Computed values

Calculations on InSeO3Cl (P21/m) with PBEsol yield an average Cl-site bond length (2 nearest neighbors) of 2.547 Å.

Calculations on ZrSi<sub>2</sub> (Cmcm) (uniaxial strain ε = +0.75% along [100]) with r2SCAN yield a longest Zr–neighbour distance in the first coordination sphere of 2.987 Å and an average Poisson strain of -0.201 %.

Calculations on NiSeO3 (Pnma) (-4.5% biaxial strain in the (001) plane) with HSE06 (remark: not the ground state) yield a V/N of 10 Å3/atom.

With r2SCAN, we obtain for YGeTaO<sub>6</sub> (P-31c) (with the lattice vectors of YTiTaO<sub>6</sub>) a bulk modulus K of 154 GPa.

With MACE-MPA-0 (machine-learned potential), we obtain for Ti<sub>5</sub>Se<sub>3</sub>S (Cm) a V/N of 18 Å3/atom.

Calculations on ordered Cs<sub>1.5</sub>Rb<sub>0.25</sub>K<sub>0.25</sub>CuP (Cm) with PET-OMAD-S (machine-learned potential) yield an arithmetic mean of the Voigt and Reuss shear moduli of 6.99 GPa, a VRH Young's modulus of 18.79 GPa, a Poisson's ratio ν<sub>H</sub> in the Hill approximation of 0.343, a polycrystalline longitudinal sound velocity of 2.561 km s⁻¹, a transverse acoustic velocity v<sub>T</sub> in polycrystalline form of 1.252 km s⁻¹ and an elastic-constant Debye temperature T<sub>D</sub> of 134.4 K.

Calculations on C<sub>2</sub>H<sub>2</sub>N<sub>6</sub>O<sub>4</sub> (P2<sub>1</sub>/c) (pressurized to 2 GPa) with r2SCAN+D3(BJ) (remark: without LO-TO splitting) yield a highest Γ-point phonon frequency of 3206 1/cm.

With MACE-MPA-0 (machine-learned potential), we obtain for NbMoCN (C2/m) (remark: without LO-TO splitting) a highest Γ-point phonon frequency of 505 1/cm.

With r2SCAN, we obtain for CdInPS (R3m) an arithmetic mean of the Voigt and Reuss shear moduli of 25.95 GPa, a VRH Young's modulus of 68.67 GPa, a second-order elastic constant C<sub>11</sub> of 106.9 GPa, a second-order elastic constant C<sub>12</sub> of 46.66 GPa and a second-order elastic constant C<sub>13</sub> of 40.66 GPa.

Calculations on ZrMnF<sub>6</sub> (R-3) with PBEsol+U (remark: doubtful: it relaxed to a cell whose proportions differ from the given one's by over 8%) yield a lowest zone-center optical phonon frequency (negative if imaginary) of 109.1 1/cm.

Calculations on K2NiF4-type NiRb<sub>2</sub>F<sub>4</sub> (collinear up-up-down state) with HSE06 yield a max. atomic spin moment m<sub>s</sub> of 1.807 μB and an energy measured from the state obtained with initially parallel spins of 0.012 meV per Ni atom.

With r2SCAN+D3(BJ), we obtain for PdNO2F6 (Cmmm) a V/N of 12 Å3/atom.

With r2SCAN+D4, we obtain for C<sub>2</sub>H<sub>6</sub>N<sub>10</sub>S<sub>2</sub> (P-1) (+1% equibiaxial strain in (001)) a calculated smallest valence-to-conduction band gap at the same k-point of 2.615 eV.

With PBEsol+DMFT, we obtain for VWS4 (#12) a largest screened d-shell local moment in the paramagnetic phase of 0.335 μB, a maximum short-time (τ = 0) d-shell moment of 1.817 μB and a quasiparticle mass enhancement of 1.234.

With PBEsol+SOC, we obtain for GaCdGd (P6<sub>3</sub>/mmc) a calculated bandgap of 0.0 eV.

With PET-OMat-S (machine-learned potential), we obtain for Mg<sub>2</sub>SbN<sub>3</sub> (C2/c) a V/N of 13 Å3/atom.

With HSE06, we obtain for Y<sub>5</sub>O<sub>7</sub> (C2/m) (uniaxial strain ε = +4.5% along [010]) a V/N of 14 Å3/atom.

With RPA@r2SCAN, we obtain for WTi<sub>2</sub>C<sub>2</sub> (P4/mbm) (remark: doubtful: it includes the strain energy of another functional's geometry) a ΔH<sub>f</sub> of -0.4 eV/atom.

Calculations on ZnSnCd<sub>2</sub>O<sub>4</sub> (P2/m) (pressurized to 16 GPa) with SOGGA yield a D(E) averaged from about 0.2 eV below to about 0.2 eV above E<sub>F</sub> of 0.116 states/eV per atom.

With BLYP+D3, we obtain for CaH<sub>2</sub> (Fm-3m) (+1% equibiaxial strain in (001)) a V/N of 13 Å3/atom. As measured, unstrained CaH2 (Pnma) has a volume of 12.23 Å³/atom (293 K, diffraction).

With PBEsol, we obtain for Tl<sub>2</sub>PdF<sub>5</sub> (P4/mmm) a V/N of 19 Å3/atom.

With HSEsol, we obtain for ReWCr10 (P-1) (+2% biaxial strain in the (001) plane) a calculated bandgap of 0.0 eV.

With r2SCAN, we obtain for Ir<sub>2</sub>Nb (P6/mmm) a V/N of 16 Å3/atom.

With PBEsol, we obtain for Ce2PdIn8 (P4/mmm) a V/N of 24 Å3/atom.

Calculations on WPd2Pt (I4/mmm) with MACE-MPA-0 (machine-learned potential) yield an arithmetic mean of the Voigt and Reuss shear moduli of 101.7 GPa, a VRH Young's modulus of 268.3 GPa, a second-order elastic constant C<sub>11</sub> of 333.6 GPa, a second-order elastic constant C<sub>12</sub> of 222.9 GPa, a second-order elastic constant C<sub>13</sub> of 188.8 GPa and a second-order elastic constant C<sub>33</sub> of 357.2 GPa.

With PET-OMat-S (machine-learned potential), we obtain for PtIrCoTi (P4<sub>2</sub>22) a ΔH<sub>f</sub> of -0.3 eV/atom.

With vdW-DF3-opt1, we obtain for Al<sub>2</sub>CuAg<sub>2</sub> (I4mm) a D(E) averaged from about 0.2 eV below to about 0.2 eV above E<sub>F</sub> of 0.295 states/eV per atom.

Calculations on MgSn<sub>3</sub>O<sub>4</sub> (Amm2) with HSE06 yield a calculated bandgap of 1.4 eV.

With PBEsol+DMFT, we obtain for Fe3Co3Ni (I4mm) a largest screened d-shell local moment in the paramagnetic phase of 2.091 μB and a maximum short-time (τ = 0) d-shell moment of 2.531 μB.

Calculations on CdP2 (Pna21) (-1% biaxial strain in the (100) plane) with HSE06 yield a lattice parameter along the a axis of 10.02 Å, a lattice parameter b of 5.384 Å, a lattice parameter c of 5.148 Å, a density of 4.169 g/cm^3, an average nearest-neighbor distance of 2.292 Å and a shortest Cd nearest-neighbour distance of 2.557 Å. Experimentally, CdP2 (Pna21) has a = 9.9, b = 5.408, c = 5.171 Å (diffraction, on the paper's own axes). Experimentally, unstrained CdP2 (α, Pna21) has a density of 4.19 g/cm³ (single crystal, directly measured density).

Calculations on Ba2Ni2Sn (C2/c) with r2SCAN+rVV10 yield a calculated bandgap of 0.0 eV.

With r2SCAN, we obtain for In4Al3P4As3 (R3m) (at 1.5 GPa) a m<sub>h</sub>* (harmonic average over directions) of 0.287 m_0.